formula; space group; case; method; remark; result; observed
tantalum niobium phosphide TaNbP₂; Imm2, #44; [010] axis strained by +2.25%, remaining dimensions unchanged; PBE; -; "mean nearest-neighbour distance 2.553 Å; min. P–1NN distance 2.546 Å; longest P–neighbour distance in the first coordination sphere 2.569 Å"; -
Zn₆SSe₂Te₃; P3m1, #156; -; PET-OMat-S (machine-learned potential); without LO-TO splitting; highest phonon wavenumber at q = 0 (without LO–TO splitting) 293 cm-1; -
MgZn₂S₂Se; Imm2, #44; with the lattice vectors of CdZn₂S₂Se; PBEsol; -; hole effective mass mh* harmonically averaged over directions 0.415 mₑ; -
VNi2Si; Fm-3m; -; PBEsol; -; "crystal density 7.230 g cm⁻³; mean nearest-neighbour distance 2.447 Å; a-axis lattice constant 5.651 Å; average nearest-neighbor distance at the 8-coordinate V site 2.447 Å"; -
Hf₂SnGeO₈; Immm, #71; P = 7.5 GPa; PBE; -; cell volume per atom 11.5 Å³/atom; -
NiPtCu₆ intermetallic; Fm3̄m, #225; -; r2SCAN; without LO-TO splitting; highest phonon wavenumber at q = 0 (without LO–TO splitting) 272 cm-1; -
indium phosphide InP; -; +1.2% equibiaxial strain in (001); PBEsol; -; lowest optical-branch frequency at the BZ center (negative for an imaginary mode) 290.2 cm-1; -
zirconium hafnium niobium nitride ZrHf₂NbN₄; Cmmm, #65; uniaxial strain ∥ [010]: +1.2%; PBEsol; -; "mean density of states in a window of roughly ±0.2 eV centred on EF 0.364 states/eV per atom; strain energy 2.732 meV atom⁻¹; uniaxial tensile stress (negative in compression) 6.777 GPa"; -
GeSi₂N₄; Imma, #74; +1.6% equibiaxial strain in (001); SevenNet-0 (machine-learned potential); -; lowest optical-branch frequency at the BZ center (negative for an imaginary mode) 149.7 cm-1; -
InAlPSb; Pmm2; -3% uniaxial strain along [001], other dimensions held; PET-OMAD-S+D3(BJ) (machine-learned potential); without LO-TO splitting; highest phonon wavenumber at q = 0 (without LO–TO splitting) 415 cm-1; -
Cu3Ni; Pm-3m; -; PBEsol; -; bulk elastic modulus 181 GPa; -
Al2Se3; R3; -; PET-OMAD-S (machine-learned potential); -; cell volume per atom 24.3 Å³/atom; Al2Se3 (Cc): volume 24.63 Å³/atom (diffraction)
wurtzite CuI; -; -; PBE; without LO-TO splitting; highest phonon wavenumber at q = 0 (without LO–TO splitting) 136 cm-1; CuI (F-43m): highest zone-centre phonon 133 cm⁻¹ (single crystal, 80 K, Raman)
MgHgZn2O4; Pm; -; MACE-MPA-0 (machine-learned potential); -; E_form -1.53 eV atom⁻¹; -
AuCuSn₈ intermetallic; C222, #21; uniaxial strain ∥ [100]: -2%; PBEsol; doubtful: the k-mesh, or the interpolation on it, may be too coarse; cell volume per atom 24.0 Å³/atom; -
vanadium niobium oxide VNbO₄; Cmmm, #65; uniaxial strain ∥ [100]: -1.2%; MACE-MPA-0 (machine-learned potential); -; "strain energy 1.804 meV atom⁻¹; uniaxial tensile stress (negative in compression) -4.161 GPa"; -
NiAsS₃; -; sheet; revPBE; -; electron affinity χ 4.94 eV; -
Sn₃Ge₃N₈; Pm, #6; -; PBEsol; doubtful; hole effective mass mh* harmonically averaged over directions 2.576 mₑ; -
BaPbN₂C₂S₂Cl₂; Pm, #6; uniaxial strain ∥ [010]: -0.8%; LDA; -; calculated energy band gap 2.69 eV; -
molybdenum selenide MoSe₂; -; sheet, biaxial strain ε∥ = +1%; r2SCAN+rVV10; -; electron affinity χ 4.01 eV; -
BaSrTi2O6; Fm-3m; -3% biaxial strain in the (111) plane; CHGNet 0.3.0 (machine-learned potential); -; "strain energy 23.44 meV atom⁻¹; average of the two in-plane principal stresses (tension taken as positive) -10.31 GPa"; -
RuFe; Cmmm; -; vdW-DF2; -; net magnetic moment μ 1.53 Bohr magnetons per atom; -
lead oxide PbO; -; sheet; HSE06; -; electron affinity χ 1.73 eV; -
Sc₂Ge₂Te₅; P3̄m1, #164; +4.5% shear deformation between [11̄00] and [0001]; rev-vdW-DF2; -; "mean nearest-neighbour distance 2.909 Å; min. Sc–1NN distance 2.839 Å; longest Sc–neighbour distance in the first coordination sphere 3.086 Å"; -
TaSi₄CGe₄; Cm, #8; -; PBEsol; -; "crystal density 5.232 g cm⁻³; mean nearest-neighbour distance 2.202 Å; a-axis lattice constant 12.68 Å; length of lattice vector b 3.522 Å; lattice parameter c 9.658 Å; conventional unit cell angle β 118.7 deg"; -
lead germanide PbGe; F4̄3m, #216; with the lattice vectors of SnGe; AM05; -; bulk elastic modulus 64 GPa; -
Cu₂HgSiTe₄; C2, #5; -; PET-OMat-S+D3(BJ) (machine-learned potential); -; cell volume per atom 27.5 Å³/atom; -
TiLi2Al; Fm-3m; -; BLYP; -; cell volume per atom 15.4 Å³/atom; -
gallium aluminum phosphide Ga₂AlP₃; P3m1, #156; +2% equibiaxial strain in (0001); GFN1-xTB (tight binding); -; cell volume per atom 22.8 Å³/atom; -
B1 NaBr; -; -; PW91; -; cell volume per atom 27.7 Å³/atom; volume 26.65 Å³/atom (305 K, diffraction)
tausonite (SrTiO₃); -; under biaxial strain of +2% in the (001) plane, other dimensions fixed; GW (G0W0@LDA); -; calculated direct gap Eg,dir 3.699 eV; unstrained SrTiO3 (Pm-3m): smallest direct gap 3.85 eV (spectroscopic ellipsometry at room temperature)
cobalt zirconium silicide Co₄Zr₄Si₇; I4/mmm, #139; -; PBE; -; cell volume per atom 14.2 Å³/atom; -